formula, space group, case, functional, remark, result, measured
sulvanite-type Cu3TaS4, P-43m, -, PBEsol0, -, computed energy gap 3.7 eV, "band gap 2.83 eV (powder, optical spectroscopy)"
TaPtSe2Te2, P2/m, -, PBE+D3(BJ), -, formation energy -0.3 eV per atom, -
Ti, P6/mmm, -, PET-OMAD-S (machine-learned potential), -, volume 16 Å^3/atom, Ti (P63/mmc): volume 17.66 Å³/atom (diffraction)
FeCu, P4/mmm, -, PBEsol, -, formation energy 0.1 eV per atom, "FeCu (alloy, Fm-3m): formation enthalpy 25.99 kJ/mol (DSC heat of decomposition into Fe and Cu)"
MnFeNi, P3m1, +3.6% shear deformation between [0001] and [1-100], PBEsol, -, average DOS within approximately ±0.2 eV of the Fermi level 1.278 states/eV per atom; ⟨vF⟩ 2.797 10⁵ m/s; elastic strain energy 5.036 meV/atom; shear component of the stress tensor 4.476 GPa, -
ordered Sn0.75Ge0.25O2, Pmmm, -0.5% isotropic strain within the (001) plane, HSE06@PBE, -, computed energy gap 2.7 eV, -
InBAs2, P-4m2, -, r2SCAN, -, GH 48.97 GPa; VRH Young's modulus 122.8 GPa; second-order elastic constant C11 151.3 GPa; second-order elastic constant C12 30.27 GPa; second-order elastic constant C13 56.58 GPa; second-order elastic constant C33 165.9 GPa, -
MnAg2Sn2, Imma, -, PBE, -, largest atomic spin magnetic moment 3.230 μ_B, -
FeNiCdZn, Pmm2, -1.2% isotropic strain within the (001) plane, MACE-MPA-0 (machine-learned potential), -, "elastic strain energy 1.975 meV/atom; average in-plane normal stress (+ tensile, − compressive) -1.830 GPa", -
WP2, C2/m, +3% shear strain between [010] and [001], MACE-MPA-0 (machine-learned potential), -, elastic strain energy 4.293 meV/atom; shear component of the stress tensor 3.069 GPa, -
hcp Cu, -, -, r2SCAN, without LO-TO splitting, highest phonon wavenumber at q = 0 (without LO–TO splitting) 258 1/cm, -
LiLaVAs2, Pmmm, spins antiparallel between neighbouring (001) planes, PBEsol, -, mass density 6.050 g/cm3; mean nearest-neighbor separation 2.663 angstrom, -
rokühnite (H4FeO2Cl2), -, -, HSEsol, -, magnetization M 0.4 Bohr magnetons per atom, "saturation moment per atom 0.4722 μB (in a saturating field, 4 K, static-field magnetization)"
SbNbTe4, P-6m2, -, vdW-DF2, -, average DOS within approximately ±0.2 eV of the Fermi level 0.908 states/eV per atom, -
In2AlAsSb2, Imm2, at 1.5 GPa, r2SCAN, -, cell length a 4.374 angstrom; unit-cell parameter b 13.22 angstrom; unit cell dimension c 6.196 angstrom; mass density 5.329 g/cm3; mean nearest-neighbor separation 2.598 angstrom; min. Al–1NN distance 2.519 angstrom, -
Co4HfZrSi4, P4/mmm, uniaxially strained by +2.4% along [110], r2SCAN, -, volume 13 Å^3/atom, -
Ag5CuSn2, Pm, uniaxially strained by -1.5% along [001], PET-MAD-S 1.6 (machine-learned potential), -, elastic strain energy 0.568 meV/atom; σ_uniaxial (tensile > 0) -0.718 GPa, -
h-TiAl2, -, uniaxially strained by -1.2% along [100], PBE, without LO-TO splitting, highest phonon wavenumber at q = 0 (without LO–TO splitting) 352 1/cm, -
BaSrRuTiO6, P42/mmc, -, PBEsol, doubtful, average DOS within approximately ±0.4 eV of the Fermi level 0.389 states/eV per atom; largest atomic spin magnetic moment 0.099 μ_B, -
SrZrC4, C2/m, -, SevenNet-0 (machine-learned potential), -, formation energy -0.1 eV per atom, -
Sr2TiTaO6, P4/mmm, -, optB88-vdW, -, average DOS within approximately ±0.2 eV of the Fermi level 0.216 states/eV per atom, -
LaLuAl2O6, R32, +2.4% isotropic strain within the (0001) plane, PET-MAD-S 1.6 (machine-learned potential), -, "elastic strain energy 16.89 meV/atom; average in-plane normal stress (+ tensile, − compressive) 10.45 GPa", -
ordered GaSe0.75S0.25, P3m1, +2% isotropic strain within the (0001) plane, PBE+D3(BJ), -, computed Eg^dir 0.498 eV, -
Fe2CoNi, P-6m2, -, PBEsol, -, volume 11 Å^3/atom, -